Simulation summary

Measurements on PbSe (Fm-3m) find a Poisson's ratio of 0.291 (isotropic average of measured elastic constants), a longitudinal speed of sound of 3200 m/s (300 K, ultrasonic pulse-echo), a transverse speed of sound of 1750 m/s, or 1.75 km/s (300 K, ultrasonic pulse-echo) and a Debye temperature of 138 K (200 K, calorimetric).
Task: estimate the MS2 result for rock salt PbSe.
Answer: VRH Poisson's ratio 0.266, longitudinal sound speed in the polycrystalline material 3.380 km s⁻¹, polycrystalline shear wave velocity 1.909 km s⁻¹ and θ_D^el 206.7 K

Q: What does DFT-PBEsol give for rock salt AsY (space group Fm-3m, no. 225)?
A: The VRH Poisson's ratio is 0.232, the longitudinal sound speed in the polycrystalline material is 5.200 km s⁻¹, the polycrystalline shear wave velocity is 3.071 km s⁻¹ and the θ_D^el is 352.4 K.

Q: What does RPBE give for zinc blende CSn?
A: The VRH Poisson's ratio is 0.205, the empirical Vickers hardness estimate is 12.10 GPa, the longitudinal sound speed in the polycrystalline material is 5.836 km s⁻¹, the polycrystalline shear wave velocity is 3.556 km s⁻¹ and the θ_D^el is 453.7 K.

Q: What does DFT-PBE give for CdZnIn4O8 (space group F-43m)?
A: The VRH Poisson's ratio is 0.332, the longitudinal sound speed in the polycrystalline material is 5.459 km s⁻¹, the polycrystalline shear wave velocity is 2.740 km s⁻¹ and the θ_D^el is 380.5 K.

Q: What does DFT (LDA) give for Li2Se (lithium selenide) (space group Fm-3m, no. 225)?
A: The VRH Poisson's ratio is 0.198, the longitudinal sound speed in the polycrystalline material is 5.034 km s⁻¹, the polycrystalline shear wave velocity is 3.090 km s⁻¹ and the θ_D^el is 396.8 K.

Task: estimate the DFT-r2SCAN result for CGe3 (space group P-4m2, no. 115) (remark: doubtful: two programs disagree under PBEsol).
Answer: VRH Poisson's ratio 0.208

Q: What does DFT-PBEsol give for BaCaSn2O6 (space group Fm-3m) (on the lattice of BaCaTi2O6)?
A: The VRH Poisson's ratio is 0.294, the longitudinal sound speed in the polycrystalline material is 7.876 km s⁻¹, the polycrystalline shear wave velocity is 4.256 km s⁻¹ and the θ_D^el is 617.0 K.

Q: What does DFT (LDA) give for BaWO3 (barium tungsten oxide) (space group Pm-3m, no. 221)?
A: The VRH Poisson's ratio is 0.288, the longitudinal sound speed in the polycrystalline material is 6.283 km s⁻¹, the polycrystalline shear wave velocity is 3.430 km s⁻¹ and the θ_D^el is 487.1 K.